DFT results

zinc blende Sn0.5Ge0.5
functional: PET-MAD-S 1.6 (machine-learned potential)
shear modulus (Hill average): 20.51 GPa
Young's modulus (Hill average): 54.05 GPa
energy relative to the P-3m1 structure: -110.6 meV/atom
Poisson's ratio (Hill average): 0.318
Vickers hardness (empirical estimate): 3.097 GPa
longitudinal speed of sound in a polycrystal: 3.748 km/s

rhombohedral ordered Cs0.5Rb0.5Cl0.5I0.5 [No. 160], lattice fixed to that of CsKClI
functional: PBE
mean distance to the nearest neighbour: 3.466 Å
mean distance from the Rb site to its 6 nearest neighbours: 3.500 Å

hexagonal RuMo [No. 187], under 2.5 GPa pressure
functional: r2SCAN
remark: without LO-TO splitting
top optical phonon: 149 cm⁻¹

GeBiSbTe4, free-standing 2D crystal, in-plane uniaxial ε = +2%, ⊥ shortest lattice translation
functional: PBE
hole mass (harmonic mean over directions): 0.613 m_e
energy relative to the unstrained cell: 2.144 meV/atom
uniaxial stress, positive in tension: 1.571 N/m

orthorhombic ordered Mg0.5Hg0.5F2 [No. 65], ε_biax = -0.8% in the (100) plane
functional: LDA
energy relative to the unstrained cell: 1.771 meV/atom
mean in-plane stress, positive in tension: -2.045 GPa

cubic NaI [No. 225], ε_biax = +1% in the (111) plane
functional: AM05
calculated band gap: 3.57 eV
measured: unstrained NaI (Fm-3m): band gap = 5.9 eV (300 K, Tl-activated scintillator)

monoclinic GeHf2O6 [No. 5], ε_biax = +1.2% in the (100) plane
functional: SevenNet-l3i5 (machine-learned potential)
volume: 21.6 Å³ per atom

tetragonal LaB4 [No. 127]
functional: PBE
remark: doubtful: it includes the strain energy of another functional's geometry
energy of formation: -0.54 eV per atom

monoclinic Ni5Fe4Mn [No. 10]
functional: MACE-MPA-0 (machine-learned potential)
lowest optical phonon at the zone centre (negative if imaginary): 115.8 cm⁻¹

tetragonal NbP [No. 109], +2.25% biaxial strain in (001), no Poisson relaxation
functional: PBEsol
mean distance to the nearest neighbour: 2.549 Å
shortest distance from P to its first shell of neighbours: 2.549 Å
longest distance from P to its first shell of neighbours: 2.570 Å

cubic ordered Sn0.5Si0.5O2 [No. 216]
functional: PBEsol+U
volume: 22.4 Å³ per atom

hexagonal W3CsO9 [No. 191]
functional: LDA
remark: doubtful: it includes the strain energy of another functional's geometry
energy of formation: -2.65 eV per atom

trigonal Cu2NCl [No. 156]
functional: PET-OMat-S (machine-learned potential)
remark: without LO-TO splitting
top optical phonon: 543 cm⁻¹

fluorite-type HgF2
functional: r2SCAN
volume: 14.2 Å³ per atom
measured: volume = 14.17 Å³/atom (diffraction)

hcp Ag [P63/mmc]
functional: r2SCAN
lattice constant a: 2.911 Å
density: 10.31 g/cm³
measured: a = 2.93, c = 4.79 Å (diffraction); Ag (Fm-3m): density = 10.5 g/cm³ (pure)

tetragonal GaBP2 [No. 115], under 1.5 GPa pressure
functional: PBE
calculated band gap: 0.34 eV

CoPd3Ge2Si2 [Pm], at 9 GPa
functional: r2SCAN
volume: 13.9 Å³ per atom

cubic Ru2TaTi [No. 225]
functional: PW91
mean Fermi velocity: 3.534 10⁵ m/s

La3Sc3Tl2C2 [P-4m2]
functional: PET-MAD-S 1.6 (machine-learned potential)
energy of formation: -0.49 eV per atom

orthorhombic ordered Ta0.25Nb0.75W [No. 65], [001], [010] shear strain component = +2.25%
functional: r2SCAN
density of states within about 0.2 eV of the Fermi level: 0.674 states/eV per atom
energy relative to the unstrained cell: 2.683 meV/atom
shear stress: 2.349 GPa

orthorhombic Co3C [No. 62]
functional: LDA
net moment: 0.64 μB per atom

monoclinic ordered Sn0.2Ge0.8Te [No. 8]
functional: B3LYP
remark: doubtful
calculated band gap: 1.01 eV

rhombohedral MoNb2TaC3 [No. 160]
functional: MACE-MPA-0 (machine-learned potential)
volume: 12.1 Å³ per atom

cubic Pt3Nb [No. 221]
functional: MACE-MPA-0 (machine-learned potential)
longitudinal speed of sound in a polycrystal: 4.344 km/s
transverse speed of sound in a polycrystal: 2.072 km/s
elastic Debye temperature: 275.4 K